LiCu4B10C10N10I5 in P1 | r²SCAN+rVV10 | V/N 14.0 Å³ per atom
TlBaPbBiAsF$_5$ in P3m1 | rev-vdW-DF2 | V/N 22.8 Å³ per atom
lithium vanadium molybdenum oxide LiVMoO$_6$ in R3 | r²SCAN+rVV10 | V/N 10.8 Å³ per atom
gadolinium gold oxide GdAu$_3$O$_6$ in I4$_1$/a | r2SCAN | V/N 13.8 Å³ per atom
barium titanium tantalum oxide Ba$_4$TiTa$_3$O$_{12}$ in P4/mmm | r2SCAN | V/N 13.5 Å³ per atom
PdPtSe2 in Pmmm | vdW-DF-cx | V/N 21.5 Å³ per atom
LaAsSe in Pnma | r²SCAN+rVV10 | V/N 25.7 Å³ per atom
Hg$_2$As$_3$P in Pc | r2SCAN | V/N 26.3 Å³ per atom
nickel manganese fluoride NiMn$_2$F$_6$ in R3 | r²SCAN+U | V/N 13.4 Å³ per atom
Cd$_5$P$_2$I$_4$ in Pm | r²SCAN+rVV10 | V/N 34.0 Å³ per atom
copper palladium oxide CuPd$_3$O$_4$ in Pnnm | r²SCAN+U | V/N 12.1 Å³ per atom
SnGeTe$_2$ in P2$_1$/m | r2SCAN | V/N 30.3 Å³ per atom
silver bismuth oxide AgBiO$_2$ in R-3m | optB86b-vdW | V/N 18.5 Å³ per atom
Ir$_3$Zn$_2$Al intermetallic in P-3m1 | PBEsol | V/N 13.3 Å³ per atom
zirconium tungsten nitride Zr$_3$W$_4$N$_{12}$ in P4/nbm | r2SCAN | V/N 13.4 Å³ per atom
lithium aluminate in R-3m | r2SCAN | V/N 9.7 Å³ per atom; vs experiment: LiAlO2 (P41212): volume 10.52 Å³/atom (diffraction)
SrBiGaTiO6 in Pm | r2SCAN | V/N 13.0 Å³ per atom
V$_4$P$_3$S in Pmm2 | r2SCAN | V/N 14.2 Å³ per atom
Y$_4$Mg$_3$In$_{14}$Sn$_3$N$_{24}$ in Cm | r2SCAN | V/N 15.1 Å³ per atom
lutetium monosulfide in P-6m2 | r2SCAN | V/N 20.3 Å³ per atom; vs experiment: LuS (Fm-3m): volume 18.85 Å³/atom (diffraction)
copper scandium telluride CuSc$_2$Te$_4$ in Fd-3m | r2SCAN | V/N 28.8 Å³ per atom
KBa$_3$Ca$_{12}$Nb$_{16}$O$_{48}$ in Fm-3 | r2SCAN | V/N 12.6 Å³ per atom
GeSi$_3$C$_4$ in Pmn2$_1$ | HSEsol | V/N 10.5 Å³ per atom
ScPtCd intermetallic in Cmcm | r2SCAN | V/N 18.9 Å³ per atom
TaCOF7 in Cm | rev-vdW-DF2 | V/N 14.9 Å³ per atom
sodium mercury cadmium telluride Na$_2$HgCd$_3$Te$_5$ in P-1 | r2SCAN | V/N 34.0 Å³ per atom
lutetium gallium selenide Lu$_3$GaSe$_2$ in I4/mmm | r2SCAN | V/N 23.2 Å³ per atom
BiScSe3 in R3m | r2SCAN | V/N 27.4 Å³ per atom
Rh2Si3Te3 in R-3 | HSEsol | V/N 20.7 Å³ per atom
PdAs$_2$Te$_2$ in R-3m | rev-vdW-DF2 | V/N 23.5 Å³ per atom
Sc$_3$Ru$_4$Sn intermetallic in Im-3m | SCAN | V/N 16.1 Å³ per atom
MgHfO$_2$F$_2$ in Cmmm | r2SCAN | V/N 12.0 Å³ per atom